Computed values

Within PET-MAD-S 1.6 (machine-learned potential), InCu in P63/mmc, no. 194 (at 20 GPa) (remark: without LO-TO splitting) is found to have a highest phonon wavenumber at q = 0 (without LO–TO splitting) of 325 cm-1.
Within DFT-r2SCAN, InAl3N2As2 in P3m1, no. 156 is found to have a mean atomic volume of 17.5 Å³/atom.
Within AM05, CaVNiSb2 in F222 is found to have a total magnetic moment per atom of 0.26 μB per atom.
Ca2RuNiGe2 in P-4m2, no. 115 was studied in DFT-HSE06, where its single-crystal elastic constant C33 equals 65.95 GPa, its single-crystal elastic constant C44 equals 42.12 GPa, its Voigt-Reuss-Hill Poisson ratio ν_VRH equals 0.230, its polycrystalline longitudinal sound velocity equals 4.828 km/s, its S-wave velocity of the polycrystalline material equals 2.859 km/s and its Debye temperature from elastic constants equals 349.5 K.
CoCuCrS4 in P222 was studied in PBEsol+SOC, where its DOS within ~0.4 eV of E_F equals 0.516 states/eV per atom, its maximum atom-resolved spin moment equals 1.433 μB and its magnitude of the largest atomic orbital magnetic moment equals 0.082 μB.
MgMn3AuSn in R3m, no. 160 was studied in N12 (remark: not the ground state; doubtful), where its mean atomic volume equals 14.6 Å³/atom.
Within DFT-HSE06, Ti2Ag in I4/mmm, no. 139 (+2% uniaxial strain along [100]) (remark: without LO-TO splitting) is found to have a highest phonon wavenumber at q = 0 (without LO–TO splitting) of 311 cm-1.
Within LAK, Pd2Pt3Ag4 in Fmm2 (remark: doubtful: it includes the strain energy of another functional's geometry) is found to have a mixing energy relative to Pd5Ag4 and Pt5Ag4 in the I4/mmm structure of 2.272 meV atom⁻¹.
NaInSnF6 in P312, no. 149 (+0.5% biaxial strain in the (0001) plane) was studied in DFT-r2SCAN, where its wavenumber of the lowest-lying optical phonon at the Brillouin zone centre (negative if imaginary) equals 47.70 cm-1.
LuNbO4 in P4/nbm, no. 125 was studied in DFT-r2SCAN, where its one-third of the trace of the high-frequency dielectric tensor equals 4.725, its long-wavelength index of refraction (isotropic average) equals 2.174 and its optical birefringence (extraordinary minus ordinary) equals 0.062.
La2Ti2O7 in C2/m, no. 12 was studied in DFT-PBEsol (remark: doubtful), where its orientationally averaged effective hole mass (harmonic average) equals 1.543 m₀.
Within DFT-r2SCAN, Li4CaBi2 in R-3m is found to have a mean atomic volume of 23.1 Å³/atom.
Zn3In3As2PTe3 in Cm, no. 8 was studied in vdW-DF2, where its mean atomic volume equals 31.7 Å³/atom.
Cu2TiP2 in P-3m1, no. 164 (on the lattice of Cu2HfP2) was studied in DFT-r2SCAN, where its DOS within ~0.2 eV of E_F equals 0.206 states/eV per atom.
Lu4Au3Li in P4/mmm, no. 123 was studied in HSE12s, where its mean atomic volume equals 22.6 Å³/atom.
Within DFT-HSE06, Mg3Sn2ZnO6 in Pm, no. 6 is found to have a computed band gap of 2.81 eV.
zincblende GaSb (+2.4% biaxial strain in the (111) plane) was studied in DFT-r2SCAN (remark: doubtful: the gap is so narrow that the bands may be crossed or inverted), where its computed band gap equals 0.12 eV. Experimentally, unstrained GaSb (zincblende, F-43m) has a band gap of 0.75 eV (300 K).
Be2AuGaSe4 in I-42m, no. 121 was studied in PBEsol+D3(BJ), where its wavenumber of the lowest-lying optical phonon at the Brillouin zone centre (negative if imaginary) equals 41.92 cm-1.
C49 TiSi2 in Cmcm, no. 63 (-2% biaxial strain in the (100) plane) was studied in DFT-HSE06, where its mean atomic volume equals 13.6 Å³/atom. In the lab, unstrained TiSi2 (Fddd) shows a volume of 14.14 Å³/atom (diffraction).
InGa3P3Sb in Pm was studied in optPBE-vdW (remark: without LO-TO splitting), where its highest phonon wavenumber at q = 0 (without LO–TO splitting) equals 326 cm-1.
Within WC, LaNiO2 in P4/mmm (-3% biaxial strain in the (100) plane, other dimensions held) is found to have a DOS within ~0.2 eV of E_F of 0.315 states/eV per atom, a ⟨v_F⟩ of 5.018 10⁵ m/s and a maximum atom-resolved spin moment of 0.000 μB.
NbMoS3Se in P3m1, no. 156 (-1.5% uniaxial strain along [11-20]) was studied in HSE06+D3(BJ), where its mean atomic volume equals 17.7 Å³/atom.
2H-VSe2 was studied in DFT-HSE06, where its maximum atom-resolved spin moment equals 1.257 μB.
TiRuAl2 in F-43m was studied in PBEsol+DMFT, where its maximum dynamically screened moment of a d shell in the paramagnetic state equals 0.037 μB and its maximum instantaneous local moment of a d shell equals 1.614 μB.
Within DFT-PBEsol, Al2B6N5P3 in P3m1, no. 156 is found to have a mean atomic volume of 9.2 Å³/atom.
Ca2Ru in Fm-3m, no. 225 was studied in DFT-r2SCAN, where its DOS within ~0.2 eV of E_F equals 0.764 states/eV per atom, its ⟨v_F⟩ equals 1.917 10⁵ m/s, its G_VRH equals 17.32 GPa, its Hill-averaged Young's modulus equals 45.50 GPa, its single-crystal elastic constant C11 equals 88.55 GPa and its single-crystal elastic constant C12 equals 16.81 GPa.
ordered AgTe0.25S1.75 in P1, no. 1 was studied in DFT-PBEsol (remark: doubtful), where its orientationally averaged effective hole mass (harmonic average) equals 0.702 m₀.
ZrTiSi2O8 in C222, no. 21 was studied in DFT-HSE06, where its computed direct band gap equals 3.904 eV.
ordered RbCl0.25Br0.75 in Pm-3m, no. 221 was studied in DFT-PBEsol, where its mean atomic volume equals 38.9 Å³/atom.
Within BLYP, Rh3CuTi4 in P4/mmm, no. 123 (remark: doubtful: it includes the strain energy of another functional's geometry) is found to have a heat of formation of -0.58 eV/atom.
RbCaSbI6 in P312, no. 149 (+0.75% biaxial strain in the (0001) plane) was studied in SG4, where its E_strained − E_unstrained equals 0.241 meV atom⁻¹ and its average in-plane stress (σ_xx + σ_yy)/2 (tensile > 0) equals 0.107 GPa.
Within rigid-ion Morse (force field), ordered Mg0.5Zn0.5O in Cmmm, no. 65 is found to have a mean atomic volume of 12.4 Å³/atom.